mBEEF gives Zr5Ru4In (P4/mmm) an average volume per atom of 18.1 Å³ per atom.
DFT (PBEsol) predicts that In5PAs4 (Imm2) (+1.5% biaxial strain in the (100) plane) has an average volume per atom of 28.0 Å³ per atom.
DFT (PBEsol) gives CuAuBi2Te6 (Cm) (+2.4% uniaxial strain along [001]) (remark: doubtful: the gap is so narrow that the bands may be crossed or inverted) a theoretical electronic band gap of 0.06 eV.
When unstrained Nb2O5 (U3O8 type) is measured, the band gap is 3.3 eV. B3LYP predicts that R-niobium pentoxide (C2/m, #12) (+2.4% uniaxial strain along [001]) has a theoretical electronic band gap of 4.33 eV.
r²SCAN+rVV10 gives Fe$_3$Ni$_2$ (I4/mmm, #139) (remark: doubtful: it includes the strain energy of another functional's geometry) an E$_{form}$ of -0.02 eV/atom.
MACE-MPA-0 (machine-learned potential) predicts that Fe$_3$CoPtNi$_7$ (Pmmm, #47) (+1% biaxial strain in the (001) plane) has an average volume per atom of 11.8 Å³ per atom.
G0W0+BSE gives Ba$_2$AgLiTe$_2$F$_2$ (P$\bar{4}$m2, #115) (+6.75% shear strain between [001] and [100]) a reflectivity at 589 nm of 17.06 % and a n(589 nm) of 2.407.
BEEF-vdW predicts that HfTaAl (P6$_3$/mmc, #194) has a minimum optical phonon frequency ω$_{min}$ at the Γ point (imaginary modes negative) of 74.47 cm⁻¹.
DFT (PBEsol) predicts that Mn$_2$FePtPd$_2$ (P4mm, #99) (remark: not the ground state) has a crystallographic density D$_x$ of 11.37 g/cm^3, a mean nearest-neighbour distance of 2.658 Å, a unit cell dimension a of 2.794 Å, a lattice parameter c of 10.74 Å and an avg. NN distance at the Pd site (12 neighbors) of 2.709 Å.
DFT (r2SCAN) gives HgCdSTe (R3m, #160) (+2% biaxial strain in the (0001) plane, other dimensions held) a minimum optical phonon frequency ω$_{min}$ at the Γ point (imaginary modes negative) of 20.07 cm⁻¹.
DFT (r2SCAN) gives In$_2$Al$_4$As$_5$P (P3m1, #156) a m$_h$* (harmonic average over directions) of 0.266 m₀, a Voigt–Reuss–Hill shear modulus of 38.71 GPa, a Hill Young's modulus E$_H$ of 98.28 GPa, a stiffness matrix element C11 of 126.6 GPa and a stiffness matrix element C12 of 48.13 GPa.
hybrid DFT (HSE06) gives AlB$_2$N$_3$ (P6$_3$/m, #176) (remark: doubtful: it includes the strain energy of another functional's geometry) an E$_{form}$ of -1.07 eV/atom.
DFT (r2SCAN) predicts that Ag$_5$Cu$_3$ (Amm2, #38) has an E$_{form}$ of 0.07 eV/atom.
r²SCAN-L gives Pt6PbAl (P4/mmm) an average volume per atom of 16.4 Å³ per atom.
DFT (PBEsol) predicts that Pt$_7$In$_3$ (C2/m, #12) (+1.6% uniaxial strain along [010], other dimensions held) has a DOS near E$_F$ (about ±0.2 eV) of 0.572 states/eV per atom, a ΔE vs. the undeformed cell of 3.469 meV/atom and a uniaxial stress (tension positive) of 4.156 GPa.
hybrid DFT (HSE06) predicts that Cs$_3$KAg$_2$Sb$_2$ (Pm, #6) has an average volume per atom of 41.3 Å³ per atom.
DFT (r2SCAN) gives YAlPAs (Cm, #8) a crystallographic density D$_x$ of 3.924 g/cm^3, a mean nearest-neighbour distance of 2.457 Å, a unit cell dimension a of 14.28 Å, a lattice parameter b of 4.040 Å, a lattice parameter c of 6.659 Å and a conventional-cell β of 102.3 degrees.
DFT (r2SCAN) predicts that PdSiS (Pca2$_1$, #29) has a m$_h$* (harmonic average over directions) of 0.401 m₀, a Voigt–Reuss–Hill shear modulus of 67.70 GPa, a Hill Young's modulus E$_H$ of 172.2 GPa, a Hill-averaged Poisson ratio of 0.272 and a longitudinal acoustic velocity (polycrystalline average) of 6.208 km s⁻¹.
DFT (r2SCAN) gives Ga8P2As4BiSb (I-42m) a theoretical direct band gap of 0.411 eV.
DFT (PBEsol) gives CrNiAl$_2$ (P4/mmm, #123) a DOS near E$_F$ (about ±0.2 eV) of 0.606 states/eV per atom, a mean carrier speed at the Fermi energy of 3.532 10⁵ m/s, a DOS spin polarization near E$_F$ of 18.69 %, a Voigt–Reuss–Hill shear modulus of 79.38 GPa, a Hill Young's modulus E$_H$ of 202.4 GPa and a stiffness matrix element C11 of 203.4 GPa.
vdW-DF predicts that LiCd$_2$InSe$_4$ (I$\bar{4}$2m, #121) (+3% biaxial strain in the (001) plane, other dimensions held) has a m$_h$* (harmonic average over directions) of 0.367 m₀.
hybrid DFT (HSE06) gives CdGeO3 (R-3c) (on the lattice of ZnGeO3) a theoretical electronic band gap of 3.87 eV.
PET-OMat-S (machine-learned potential) gives Ca$_2$MnO$_3$ (Immm, #71) (+3.6% uniaxial strain along [010], other dimensions held) a ΔE vs. the undeformed cell of 9.066 meV/atom and a uniaxial stress (tension positive) of 5.706 GPa.
DFT (PBEsol) gives BaAg$_2$Ga$_3$ (P6/mmm, #191) a minimum optical phonon frequency ω$_{min}$ at the Γ point (imaginary modes negative) of 59.16 cm⁻¹.
mBJ predicts that Ba$_2$Y$_2$Sn$_2$O (I4/mmm, #139) (on the lattice of Ba2Y2Ge2O) has a theoretical electronic band gap of 0.00 eV.
Experimentally, unstrained Ba3In2O6 (tetragonal, I4/mmm) has a band gap of 2.8 eV (powder). DFT (PBEsol) gives Ba$_3$In$_2$O$_6$ (I4/mmm, #139) (-0.75% uniaxial strain along [100]) a theoretical electronic band gap of 0.96 eV.
DFT (PBEsol) gives HfNb$_5$VN$_7$ (I4mm, #107) an E$_{form}$ of -1.32 eV/atom.
hybrid DFT (HSE06) predicts that Pb2CdS2Se (Imm2) has a longest S–neighbour distance in the first coordination sphere of 3.086 Å.
r²SCAN+D3(BJ) predicts that C11H24Cl6Ga2Te2 (P-1) (at 1 GPa) has a theoretical electronic band gap of 4.25 eV.
HSE06+D3 gives Cd$_3$SiS$_2$F$_6$ (P$\bar{3}$m1, #164) a theoretical direct band gap of 4.213 eV.
PBEsol+DMFT gives VSn3S8 (P3m1) a max. long-lived d moment (PM state) of 1.023 μB, a largest instantaneous d-shell magnetic moment of 1.923 μB and an effective mass enhancement of 1.960.
hybrid DFT (HSE06) predicts that B$_7$N$_3$P$_3$As (Imm2, #44) (+1.6% uniaxial strain along [001]) has a theoretical electronic band gap of 1.23 eV.